Calculated properties

With r2SCAN, we obtain for the (131) surface of Fe3Co2B2 (Cmmm) a work function of 4.5 eV.
Calculations on GaAlTe2 (P-6m2) with HSE06 yield a calculated band gap of 1.0 eV.
Measurements on KRuO4 (I41/a) find a volume of 17.03 Å³/atom (diffraction). Calculations on KRuO4 (I41/a) with r2SCAN yield a volume of 17 Å³/atom.
With r2SCAN, we obtain for Cs2SrO2 (R-3m, #166) a bulk modulus of 17 GPa.
Calculations on CsNaMnAs2O6 (P21, #4) with r2SCAN+U yield a volume of 18 Å³/atom.
With r2SCAN+rVV10, we obtain for the (10-14) facet of Pt2CuAg (R-3m, #166) a surface energy of 1.8 J/m2.
Calculations on Fe2ZrGa (Fm-3m, #225) with r2SCAN yield a density of 7.61 g/cm³, an energy above competing phases of 272 meV/atom, a cohesive energy of 4.55 eV/atom and a states at Fermi level of 0.77 per eV per atom.
Calculations on Zn2BeTe3 (Cmc21, #36) with r2SCAN+rVV10 yield a calculated least direct gap of 2.23 eV.
With a fit to the RPA's screening (on r2SCAN's bands), we obtain for CaBAsO5 (P31, #144) an inverse range of the screening of 1.44 Å⁻¹.
With r2SCAN, we obtain for Cs2Na10Pt13Cu10 (C2/m, #12) an energy of formation of -0.2 eV/atom.
With HSEsol, we obtain for Mg6Cd23SnSe30 (P1, #1) an energy of formation of -0.8 eV/atom.
With r2SCAN, we obtain for the (110) facet of Ba2AlNbO6 (Fm-3m, #225) a surface energy of 1.1 J/m2.